1. PtZrS2Se2, I atom occupying a S lattice site (next to 1 Pt and 2 Zr) in a sheet, with 25% iodine: DFT (LDA) (remark: doubtful) electron work function 5.46 eV
2. Ir3LaB2 (P6/mmm), neutral La vacancy, simulation box of 36 atoms: DFT-r2SCAN near-Fermi-level density of states (DOS, window half-width ≈ 0.4 eV) 0.358 states/eV per atom
3. AlGaAs2 (P1), Sn atom occupying an Al lattice site (site 1 of 3), substitution level 1/6: DFT-PBE a-axis lattice constant 4.103 angstrom, b lattice parameter 7.117 angstrom, c lattice constant 10.83 angstrom, ⟨d⟩ from the doped site to its 4 NNs 2.668 angstrom, change in cell volume per atom 3.314 %
4. AuLi2Mg3(10-10) surface (P-3m1), 8.0 Å thick: DFT-PBE (remark: doubtful: it includes the strain energy of another functional's geometry) specific surface energy 0.96 J m-2
5. AgAu(10-10) surface (R-3m), 4.2 Å thick: revPBE electron work function 4.71 eV
6. ZrGeSi2N4O2 (P1): DFT-PBEsol density ρ 3.743 g/cm³, avg. NN distance r_NN 1.734 angstrom, a-axis lattice constant 5.146 angstrom, b lattice parameter 5.505 angstrom, c lattice constant 5.508 angstrom, avg. distance from Ge to its 4 NNs 1.817 angstrom
7. AlIn2As2Sb(010) surface (Imm2), 6.4 Å thick: DFT-PBE CBM depth below vacuum 4.49 eV
8. β-Sn3N4(0001) surface (P63/m), 8.6 Å thick: DFT-r2SCAN E_vac − E_VBM 5.92 eV; vs expt.: Sn3N4 (Fd-3m): ionisation energy = 5.9 eV (film)
9. PtCo2Fe (Pmmm), neutral Fe on the Pt site, pure-element reservoirs, 32-atom supercell: DFT-PBEsol energy of formation 0.37 eV
10. BiSb3S3Te3 (P1), neutral interstitial Li atom, pure-element reservoirs, 30-atom supercell: r2SCAN+D4 (remark: doubtful: it includes the strain energy of another functional's geometry) energy of formation -0.72 eV
11. Al2AsSb (P3m1), Te atom occupying an As lattice site, substitution level 1/9: DFT-r2SCAN (remark: doubtful) net spin magnetic moment per cell 0.000 μ_B, largest local spin magnetic moment μ_spin 0.000 μ_B
12. Rh6MgP4 (P-6m2): DFT-PBEsol a-axis lattice constant 6.993 angstrom, c lattice constant 3.519 angstrom; vs expt.: a = 7.029, c = 3.519 Å (diffraction)
13. EuTe(001) surface (Fm-3m), 9.6 Å thick: DFT-PBEsol electron work function 3.04 eV; vs expt.: EuTe (Fm-3m): work function = 3.6 eV
14. SnGe3 (P1), neutral Sn vacancy (next to 1 Ge and 3 Sn), 24-atom supercell, Sn-rich conditions: PET-OMAD-S (machine-learned potential) energy of formation 0.78 eV
15. Mg2GeSiO6 (R3), neutral Si-on-Ge antisite, 40-atom cell, from the pure elements: DFT-PBEsol (remark: doubtful: it includes the strain energy of another functional's geometry) energy of formation -2.83 eV
16. Al3Sc2YN6 (C2/m): optB88-vdW calculated max. energy gap near E_F 1.043 eV, calculated HOMO-LUMO gap 1.043 eV
17. CoPdNi (P3m1), (11-20) surface, 6.5 Å film: vdW-DF2 (remark: doubtful: it includes the strain energy of another functional's geometry) specific surface energy 1.37 J m-2
18. CdSn3O4 (Amm2): PBE+D3(BJ) formation energy per atom -1.22 eV atom⁻¹
19. CuS (P42/mmc): DFT-PBEsol near-Fermi-level density of states (DOS, window half-width ≈ 0.4 eV) 0.384 states/eV per atom
20. Ti2CO (R-3m), Hf atom occupying a Ti lattice site, with 25% hafnium: DFT-PBE near-Fermi-level density of states (DOS, window half-width ≈ 0.4 eV) 0.374 states/eV per atom
21. Ga2Li2Se3S(010) surface (Cm), 5.9 Å thick: PBE+D3 CBM depth below vacuum 4.26 eV
22. Sn3Se5S (R3), sheet, 1 layer: HSE06@PBE calculated minimum vertical band gap 1.869 eV; vs expt.: bulk Sn3Se5S (alloy, P-3m1): optical gap = 1.41 eV (300 K, piezoreflectance)
23. GeSe, two-dimensional (2D) nanosheet: DFT-PBE CBM depth below vacuum 3.37 eV
24. NbTi2N3(001) surface (I4/mmm), 12.8 Å thick: LDA (VWN) near-Fermi-level density of states (DOS, window half-width ≈ 0.2 eV) 0.510 states/eV per atom